- V$_2$CSn MAX phase: r2SCAN lattice constant a 3.116 Å, lattice constant c 12.83 Å, density 7.157 g/cm³, mean distance to the nearest neighbour 2.251 Å, mean distance from Sn to its 12 nearest neighbours 2.994 Å; vs expt.: a = 2.979, c = 13.444 Å
- Nb$_2$AsP (space group Cm): r2SCAN lattice constant a 12.09 Å, lattice constant b 3.391 Å, lattice constant c 6.805 Å, density 7.234 g/cm³, mean distance to the nearest neighbour 2.557 Å, β of the conventional cell 106.2 °
- BaPbBr (space group R-3m): PBEsol lattice constant a 5.006 Å, lattice constant c 30.31 Å, density 6.430 g/cm³, mean distance to the nearest neighbour 3.169 Å, mean distance from Ba to its 7 nearest neighbours 3.377 Å
- Sc$_2$C (space group P$\bar{3}$m1): r2SCAN lattice constant a 3.329 Å, lattice constant c 5.664 Å, density 3.113 g/cm³, mean distance to the nearest neighbour 2.284 Å, mean distance from Sc to its 3 nearest neighbours 2.284 Å